MnFe2PdNi12 (R-3m) was studied in optB88-vdW, where its density of states within about 0.4 eV of the Fermi energy equals 1.088 states/eV per atom, its spin polarization near the Fermi level equals -40.52 % and its max. atomic spin moment ms equals 3.024 μB.
Within DFT (PBEsol), cubic Ca2TiMnO6 (#225) (remark: not the ground state) is found to have a CBM effective mass of 0.51 mₑ.
Within rSCAN, rhombohedral Si5C3Ge2 (#160) is found to have a density of states within about 0.2 eV of the Fermi energy of 0.211 states/eV per atom.
trigonal Cu4In3GaO8 (#164) (under biaxial strain of +0.75% in the (0001) plane) was studied in DFT (PBEsol), where its average volume per atom equals 13.1 Å3/atom.
rhombohedral CuAuTe2 (#166) (fixed CuSbTe2 cell) was studied in LDA (VWN), where its density of states within about 0.2 eV of the Fermi energy equals 0.569 states/eV per atom and its Fermi velocity averaged over the Fermi surface equals 7.607 10⁵ m/s.
tetragonal Nd2CuS4 (#139) was studied in SevenNet-0 (machine-learned potential) (remark: without LO-TO splitting), where its highest optical phonon frequency at Γ equals 433 cm⁻¹.
monoclinic Lu4O3Te3 (#8) was studied in RPBE (remark: doubtful: it includes the strain energy of another functional's geometry), where its E_f equals -2.35 eV atom⁻¹.
Within r2SCAN+D3(BJ), bcc Na is found to have a bulk modulus of 8 GPa. In the lab, it shows a bulk modulus of 6.5 GPa.
orthorhombic HfSn3O8 (#47) ([100]–[001] shear strain: +0.75%) was studied in DFT (PBE), where its strain energy equals 0.192 meV atom⁻¹ and its shear stress τ equals 0.649 GPa.
Within HSE06@PBE, orthorhombic GeSiO4 (#20) (uniaxial [001] strain of +2%, laterally clamped) is found to have a computed Eg (direct) of 6.141 eV.
Sc3TlC (Pm-3m) was studied in DFT (PBEsol), where its computed energy gap equals 0.00 eV.
Pb2Zr7O16 (R-3) was studied in DFT (PBEsol), where its E_f equals -3.17 eV atom⁻¹.
Nb4AsP3 (C2) (+2.4% uniaxial strain along [010]) was studied in DFT (PBEsol) (remark: doubtful), where its density of states within about 0.2 eV of the Fermi energy equals 0.150 states/eV per atom.
rhombohedral Al2PAs (#160) (under biaxial strain of +1% in the (0001) plane) was studied in GFN1-xTB (tight binding), where its average volume per atom equals 21.8 Å3/atom.
Within DFT (PBE), wurtzite GaP is found to have a lowest q = 0 optical phonon frequency ν_opt (minus sign if imaginary) of 77.23 cm⁻¹.
Within DFT-LDA, cubic Ca3Pb (#221) (under biaxial strain of +2% in the (110) plane) is found to have a strain energy of 5.712 meV atom⁻¹ and a mean biaxial stress (tension positive) of 1.496 GPa.
InGa3Se3S (P3m1) (+1.2% biaxial strain in the (0001) plane) was studied in PBE+D3(BJ), where its lattice parameter along the a axis equals 3.839 angstrom, its lattice constant c equals 15.93 angstrom, its ρ equals 4.842 g/cm³, its average nearest-neighbor distance equals 2.491 angstrom, its shortest Ga–X distance (X in the first shell) equals 2.447 angstrom and its longest Ga–X distance (X = first-shell neighbor) equals 2.627 angstrom.
Within r2SCAN+rVV10, HfSiS (P4/nmm) is found to have a computed energy gap of 0.00 eV. When HfSiS (P4/nmm) is measured, the band gap is 0 eV (PbFCl-type tetragonal, metallic, no gap).
Within r2SCAN meta-GGA, monoclinic KFeSi2O6 (#15) is found to have a max. atomic spin moment ms of 4.170 μB.
orthorhombic AlB2N3 (#36) (at 12 GPa) was studied in r2SCAN meta-GGA, where its longest Al–X distance (X = first-shell neighbor) equals 1.837 angstrom and its ΔV/V equals -3.749 %.
Within PET-MAD-S 1.6 (machine-learned potential), Al5GaN6 (P31m) is found to have a lowest q = 0 optical phonon frequency ν_opt (minus sign if imaginary) of 211.7 cm⁻¹.
Within DFT (PBE), a two-dimensional structure of PtS2 is found to have an ionization energy of 6.35 eV.
tetragonal WRu (#123) (fixed NbRu cell) was studied in RPBE, where its density of states within about 0.2 eV of the Fermi energy equals 1.538 states/eV per atom and its Fermi velocity averaged over the Fermi surface equals 3.707 10⁵ m/s.
trigonal Mg3H4O5 (#164) (uniaxial [1-100] strain of +2%, laterally clamped) was studied in r2SCAN+D3(BJ), where its CBM effective mass equals 0.45 mₑ.